Pb2BO3F in Cm was studied in DFT-r2SCAN, where its cell volume per atom equals 17.1 Å³/atom. When Pb2BO3F (P63/m) is measured, the volume is 15.75 Å³/atom (296 K, diffraction).

PdGa intermetallic in Pm-3m was studied in DFT-r2SCAN, where its cell volume per atom equals 14.6 Å³/atom. Measurements on PdGa (P213) find a volume of 14.68 Å³/atom (295 K, diffraction).

the lanthanum yttrium silicide La3YSi4 in Amm2 was studied in DFT-r2SCAN, where its cell volume per atom equals 24.7 Å³/atom.

PbTm2Se4 in Pnma was studied in r2SCAN+rVV10, where its cell volume per atom equals 26.6 Å³/atom.

MgRhSn intermetallic in F-43m was studied in DFT-r2SCAN, where its cell volume per atom equals 20.0 Å³/atom.

Within r2SCAN+rVV10, BaCd intermetallic in Pm-3m is found to have a cell volume per atom of 37.0 Å³/atom.

the cadmium tin telluride Cd3SnTe in P3m1 was studied in r2SCAN+rVV10, where its cell volume per atom equals 27.6 Å³/atom.

chalcopyrite LiGaTe2 in I-42d was studied in r2SCAN+rVV10, where its cell volume per atom equals 29.5 Å³/atom.